Q: What does r2SCAN give for TiCuAl2 in P4/mmm?
A: The product of λ and the phonons' mean square energy in r2SCAN, with any correction for spin-orbit coupling is 148 meV² and the logarithmic mean energy of the phonons that couple is 23.2 meV.

Task: estimate the Boltzmann equation in PET-MAD, on a structure that the potential relaxed and DFT didn't result for BeAl2SiN4 in I-4 (temperature: 300).
Answer: share of the lattice thermal conductivity that is tunnelling between modes at 300 K by the Boltzmann equation in a learned potential 0.09 %, share of the heat-carrying phonons' scattering that is by four-phonon collisions at 300 K by the Boltzmann equation in a learned potential 1.7 %, free path beyond which half of the heat is carried at 300 K by the Boltzmann equation in a learned potential 156.7 nm, lattice thermal conductivity along a at 300 K by the Boltzmann equation in a learned potential 131.71 W/(m K), lattice thermal conductivity along b at 300 K by the Boltzmann equation in a learned potential 131.71 W/(m K) and lattice thermal conductivity along c at 300 K by the Boltzmann equation in a learned potential 113.63 W/(m K)

Q: What does Slack's formula on r²SCAN's elastic constants give for YSbO4 in P-1?
A: The lattice thermal conductivity at 300 K by Slack's formula is 3.9 W/(m K).

Task: estimate the r2SCAN result for Ca3MgO in Pm-3m.
Answer: net magnetic moment 0.00 μB/atom

Task: estimate the optB86b-vdW result for beta-niobium oxynitride.
Answer: calculated band gap 1.59 eV
As measured, NbON (P21/c) has a band gap of 2.1 eV (film).

Task: estimate the Meep, on r²SCAN result for Hf3TiN4 in R-3m.
Answer: wire-grid extinction ratio at 365 nm 2.1 dB and wire-grid transmittance at 365 nm 41 %

Task: estimate the r2SCAN result for Ca2BiScO6 in P21/c.
Answer: electronic permittivity by r2SCAN 4.44

Task: estimate the r2SCAN result for Sc7Ru2Te2(010) surface in Imm2.
Answer: surface energy 0.74 J/m2

Q: What does r²SCAN+rVV10 give for hafnium indium carbide MAX phase?
A: The shear modulus is 105 GPa and the Young's modulus is 252 GPa.

Q: What does r²SCAN+rVV10 give for MnFeGa2 in P4/mmm?
A: The largest atomic moment is 3.31 μB, the magnetisation is 0.00 T, the size of the spin polarisation at Fermi level is 0.00 % and the lead of parallel spins over the best other order is -89 meV per magnetic atom.

Q: What does r2SCAN give for Zr2MnB2 in P4/mbm?
A: The bulk modulus is 91 GPa.

Q: What does r2SCAN give for SrAg4Si2(041) surface in Cmmm?
A: The surface energy is 0.86 J/m2.

Task: estimate the Boltzmann equation in r²SCAN result for Ba3Cr2S6 in R-3c (remark: without scattering by spins).
Answer: ratio of the best direction's lattice thermal conductivity to the worst's at 300 K by the Boltzmann equation in r2SCAN 1.64, lattice thermal conductivity in its worst direction at 300 K by the Boltzmann equation in r2SCAN 1.77 W/(m K) and mean lattice thermal conductivity in r2SCAN at 300 K 2.15 W/(m K)

Task: estimate the r²SCAN+U result for Cu5Cr2O10 in P-1.
Answer: shear modulus 35 GPa and Young's modulus 90 GPa

Q: What does r2SCAN give for BaMn2As2 (barium manganese arsenide) in P-3m1?
A: The formation energy is -0.91 eV/atom.

Task: estimate the r2SCAN result for LiSrCu in C2/m.
Answer: root-mean-square Fermi velocity 5.47 10⁵ m/s, plasma frequency along a 3.97 eV, plasma frequency along b 4.13 eV and plasma frequency along c 3.52 eV

Q: What does r2SCAN give for SrPd3O6 in Cmmm?
A: The formation energy is -1.09 eV/atom.

Task: estimate the r²SCAN+rVV10 result for KLiZnO2 in C2/m.
Answer: formation energy -1.75 eV/atom

Task: estimate the HSE06 result for MgNiBr4 in C2/m (carriers: electrons) (remark: without spin-orbit coupling).
Answer: mean electron mass within the layers in HSE06 2.59 mₑ

Task: estimate the Boltzmann equation in r²SCAN result for pyrite-type lead dioxide.
Answer: share of the lattice thermal conductivity that is tunnelling between modes at 300 K by the Boltzmann equation in r2SCAN 8.00 % and mean width of the phonons, as a share of their frequency, in r2SCAN at 300 K 2.8 %

Q: What does HSE06, on the structure from r²SCAN give for Gd3Y13O24 in P1?
A: The electronic permittivity is 3.59.

Task: estimate the r²SCAN+rVV10 result for Sn4SbTe3 in I4/mmm.
Answer: formation energy -0.19 eV/atom

Q: What does r2SCAN give for Mn4N3 in I4/mmm?
A: The shear modulus is 101 GPa and the Young's modulus is 245 GPa.

Q: What does an optimally tuned hybrid (PBE-based) give for Cu2AlBSe4 in I-4?
A: The tuned share of exact exchange at short range is 26.2 % and the spread of the Wannier function that it's tuned on is 3.66 Å².